Calculated properties

formula	space group	measured	theory	formation energy per atom [eV per atom]
Ag1 K1 Pd2	R-3m	-	DFT-r2SCAN	-0.05
ThIrSi	P4/nmm	-	DFT-PBE	-0.88
Ag7Sb	Pmmn	-	DFT-r2SCAN	0.03
β-Li3PO4	-	formation enthalpy = -2096 kJ/mol (powder, 298.15 K, evaluated thermochemical data)	r2SCAN+rVV10	-2.62
Cs1 Mo1 Na1 O4	I-4	-	DFT-r2SCAN	-2.23
Pd2 Sb1 Tm5	I4/mcm	-	DFT-r2SCAN	-0.86
Ni3Zn2Ge2	R-3m	-	DFT-r2SCAN	-0.21
I1 La1 O3 Pb2	Pmma	-	HSE06+D3	-1.90
Ca5 F1 Sb3	P63/mcm	-	DFT-r2SCAN	-1.74
Ge1 Ir1 S1	Pca21	-	r2SCAN+rVV10	-0.37
Al1 Ga1 In2 O6	Pm	-	DFT-r2SCAN	-2.25
S3 Si1 Sn1	Pnma	-	r2SCAN+rVV10	-0.62